Simulation summary

Ta2Nb3C5 [R-3m] (-0.5% biaxial strain in the (0001) plane) was studied in PBE, where its ε⊥ (normal to the (0001) plane) equals 0.370 %. Within PET-OMat-S+D3(BJ) (machine-learned potential), ordered In0.75Al0.25Sb0.5P0.5 [Amm2] is found to have a bulk modulus K of 54 GPa. SnHg3S4 [P4/mmm] was studied in SevenNet-l3i5 (machine-learned potential) (remark: doubtful: it includes the strain energy of another functional's geometry), where its formation enthalpy equals -0.1 eV per atom. MnZn3 [P4/mmm] (+1.6% (001) biaxial strain) was studied in MS2, where its magnetic moment per atom equals 0.0 Bohr magnetons per atom. NaLi2Bi3S6 [C2/m] (+3% (010) biaxial strain) was studied in PBE, where its calculated Eg (direct) equals 1.545 eV. ordered AlP0.5As0.5 [P-4m2] (under uniaxial strain of -1% in the [110] direction) was studied in PBEsol (remark: doubtful), where its εs equals 11. PbSnTe2 [P4/mmm] (under uniaxial strain of +0.75% in the [100] direction) was studied in PBEsol, where its elastic strain energy equals 0.280 meV/atom and its stress along the uniaxial loading direction (positive for tension) equals 0.389 GPa. Sc4SiO8 [C2/m] (at 1.5 GPa) was studied in r2SCAN, where its calculated band-gap energy equals 4.1 eV. Ge2BiGaTe5 [P3m1] was studied in r2SCAN+rVV10, where its lattice parameter a equals 4.160 Å, its lattice constant c equals 17.45 Å, its mass density equals 6.742 g/cc and its average distance from each atom to its closest neighbor equals 2.873 Å. Within rev-vdW-DF2, ZnCuO2 [P4mm] is found to have a formation enthalpy of -0.9 eV per atom. TiMoAlC [P-3m1] (at 6 GPa) was studied in PBE, where its density of states within about 0.2 eV of the Fermi energy equals 0.304 states/eV per atom. Within GFN1-xTB (tight binding), W2MoReS8 [P3m1] (+2.4% uniaxial deformation along [11-20], cell otherwise fixed) is found to have a density of states within about 0.4 eV of the Fermi energy of 0.242 states/eV per atom. ZrTi2N3 [P-3m1] (at 5 GPa) was studied in PET-OMat-S (machine-learned potential), where its volume per atom equals 10 A^3/atom. Experimentally, SiO2 (phase not stated) has a formation enthalpy of -910.9 kJ/mol, or -3.147 eV/atom (298.15 K, solid). silica (SiO2) [P1] was studied in LDA (remark: doubtful: it includes the strain energy of another functional's geometry), where its formation enthalpy equals -3.0 eV per atom. Within PBE, Ba4CaO5 [I4/mmm] (-0.8% biaxial strain in the (100) plane) is found to have an electron effective mass m* of 0.52 m0. Within r2SCAN+D3(BJ), CdHgZn2S4 [P3m1] (at 2 GPa) is found to have a reciprocal of the direction-averaged inverse hole effective mass of 0.407 m0. Pd6GeSi2 [P-62m] (under uniaxial strain of +0.5% in the [11-20] direction) was studied in LDA, where its density of states within about 0.2 eV of the Fermi energy equals 0.230 states/eV per atom. Experiment gives ZrIr3 (Pm-3m) a volume of 15.33 Å³/atom (diffraction). L12 ZrIr3 was studied in PBE, where its volume per atom equals 16 A^3/atom. Within r2SCAN, CoPt2NiAl4 [Amm2] (+4.5% (001) biaxial strain) is found to have a density of states within about 0.2 eV of the Fermi energy of 0.550 states/eV per atom, an elastic strain energy of 45.59 meV/atom and an average in-plane stress (tensile positive) of 11.57 GPa. PbVSe3 [Pm-3m] was studied in PBEsol (remark: not the ground state), where its density of states within about 0.2 eV of the Fermi energy equals 0.907 states/eV per atom and its spin polarization near the Fermi level equals 60.65 %. Within PBEsol, Mg3Cd3S4Se2 [Cm] ([010]–[001] shear strain: +1.12%) (remark: doubtful) is found to have an electron effective mass m* of 0.26 m0. Measurements on Zr (P63/mmc) find a longitudinal speed of sound of 4.65 km/s (polycrystal, 293 K), a transverse speed of sound of 2.22 km/s and a Debye temperature of 291 K (low-temperature value). zirconium (Zr) [Fm-3m] was studied in ADP (force field), where its aggregate compressional wave velocity VP equals 4.947 km/s, its polycrystalline shear wave velocity equals 1.977 km/s and its Debye temperature ΘD from the average sound velocity equals 233.2 K. YHF2 [P4/mmm] was studied in PBEsol, where its lowest zone-center optical phonon frequency (negative if imaginary) equals 78.10 1/cm, its relative permittivity εr (electronic contribution, averaged over directions) equals 2.377, its directionally averaged long-wavelength refractive index equals 1.542 and its birefringence n∥ − n⊥ relative to the optic axis equals 0.188. Y2SrTiO6 [R32] was studied in PBEsol, where its mass density equals 4.686 g/cc, its average distance from each atom to its closest neighbor equals 2.021 Å, its lattice parameter a equals 5.807 Å, its lattice constant c equals 14.90 Å and its average Sr-site bond length (3 nearest neighbors) equals 2.322 Å. Within PBEsol, HfMn2 [P6_3/mmc] is found to have a density of states within about 0.4 eV of the Fermi energy of 1.300 states/eV per atom. ordered Na0.5Li0.5V2O5 [Pm] was studied in PBE+U, where its volume per atom equals 13 A^3/atom. BaPb3Al2Ta2O12 [I4mm] was studied in HSE06, where its calculated band-gap energy equals 2.8 eV. An atomically thin sheet of BiAsSeTe2 was studied in HSE03, where its calculated band-gap energy equals 1.0 eV. Within LDA, marcasite-type FeSe2 [Pnnm] (+3% uniaxial strain along [001], other dimensions held) (remark: doubtful) is found to have a lowest zone-center optical phonon frequency (negative if imaginary) of 154.2 1/cm. Within PBEsol, InPN2 [P3m1] (on the lattice of InBN2) is found to have an average distance from each atom to its closest neighbor of 1.772 Å and a mean first-shell distance ⟨R⟩ for the P site of 1.610 Å. Within WC, layered LiTiO2 is found to have a density of states within about 0.2 eV of the Fermi energy of 0.394 states/eV per atom and a ⟨vF⟩ of 3.882 10⁵ m/s. Within AM05, ordered Zr0.25Ti0.75Si [Cc] (-0.75% (001) biaxial strain) is found to have a density of states within about 0.4 eV of the Fermi energy of 0.397 states/eV per atom.